When Sc2Cu3In2 (space group R-3m) is calculated with DFT-HSE06, the average volume per atom is 18.7 A^3/atom.
When tetragonal GePb3Ti4Y4 (space group I4mm) is calculated with HSE03, the total magnetic moment per atom is 0.22 Bohr magnetons per atom.
When monoclinic AlGaIn2N3Sb (space group Pm) is calculated with DFT-HSE06, the ΔEf is -0.07 eV/atom.
We ran DFT-HSE06 on tetragonal Al3CuP2Se2 (space group P-4m2) (+2% biaxial strain in the (001) plane) and found that its calculated direct band gap is 1.902 eV.
When hexagonal Te2Ti (space group P63/mmc) is calculated with LDA (VWN), the density of electronic states g(E) within roughly 0.2 eV on either side of the Fermi level is 0.834 states/eV per atom.
We ran PET-MAD-S 1.6 (machine-learned potential) on orthorhombic ordered Ge0.3Si0.7 (space group Imm2) and found that its min. optical phonon freq. at Γ (imag. as negative) is 81.09 cm^-1.
We ran vdW-DF-cx on trigonal Al3N2P (space group P31m) (remark: doubtful: it includes the strain energy of another functional's geometry) and found that its ΔEf is -1.07 eV/atom.
When monoclinic BaN2 (space group C2/c) is calculated with SevenNet-0 (machine-learned potential), the average volume per atom is 19.3 A^3/atom. In experiments on it, the volume is 18.39 Å³/atom (295 K, diffraction).
We ran DFT-r2SCAN on L11 PdPt (space group R-3m) and found that its intrinsic resistivity at 300 K is 9.7 μΩ·cm.
When tetragonal MnRuSn4 (space group I422) is calculated with DFT (LDA), the total magnetic moment per atom is 0.47 Bohr magnetons per atom.
When tetragonal BaCaIr2N2 (space group P-4m2) is calculated with DFT-PBEsol (remark: doubtful), the phonon contribution to the c-axis resistivity at 300 K is 57.06 μΩ·cm and the mean free path of electrons at 300 K is 24.31 nm.
When trigonal P2SrZn2 (space group P-3m1) is calculated with DFT-PBEsol, the ΔEf is -0.70 eV/atom.